Benchmark for Rb3CrO8 (I-42m)

Lattice constant c
- calculated, DFT-PBEsol: 7.771 Å
- calculated, hybrid DFT (HSE06): 7.954 Å
- lab: 7.827 Å (powder X-ray diffraction)

Lattice constant a
- calculated, hybrid DFT (HSE06): 7.005 Å
- calculated, DFT-PBEsol: 6.945 Å
- lab: 6.982 Å (powder X-ray diffraction)

Highest zone-center phonon (calculated without LO-TO splitting)
- calculated, SevenNet-0+D3(BJ) (machine-learned potential): 893.8 cm⁻¹
- lab: 916 cm⁻¹ (powder, room-temperature Raman)